{"formula": "YLuCl6", "sg": "C2", "case": "sheet, 2 layers", "xc": "vdW-DF-cx", "IP [eV]": 8.0}
{"formula": "indium antimonide", "case": "(110) film, thickness: approx. 9 Å", "xc": "SCAN", "IP [eV]": 4.7}
{"formula": "ordered ZnS0.5Se0.5(11-20)", "sg": "R3m", "case": "slab thickness = 3.9 Å", "xc": "HSEsol", "IP [eV]": 6.6}
{"formula": "Al4As3Sb", "sg": "Cm", "case": "(010) surface, 8.2 Å film", "xc": "DFT-PBEsol", "IP [eV]": 5.2}
{"formula": "zinc blende cadmium selenide(110)", "sg": "F-43m", "case": "slab thickness = 10.8 Å", "xc": "HSE06@PBE", "IP [eV]": 6.2, "measured": "CdSe (wurtzite, P63mc): ionisation energy 6.62 eV ((110) face, photothreshold)"}
{"formula": "ordered Hf0.5Zr0.5O2(110)", "sg": "I41/a", "case": "slab thickness = 5.4 Å", "xc": "DFT (LDA)", "IP [eV]": 5.5}
{"formula": "zinc oxide(10-10)", "case": "slab thickness = 11.4 Å", "xc": "DFT (LDA)", "IP [eV]": 6.2, "measured": "ionisation energy 8 eV ((10-10) face)"}
{"formula": "sinoite (disilicon dinitride oxide)", "case": "(110) facet, slab thickness = 18.8 Å", "xc": "PBE+D4", "IP [eV]": 6.7}